First-principles data

At the HSE level, Ga₃₁TcSb₈As₂₄ (R3m, no. 160) shows a calculated band gap of 0.95 eV. At the HSE level, Nb₄Sr₅O₁₅ (P3̄c1, no. 165) shows a calculated band gap of 4.40 eV. As measured, Nb4Sr5O15 (P-3c1) has an optical gap of 4.04 eV (at an unstated temperature, from the onset of diffuse reflectance, on a powder).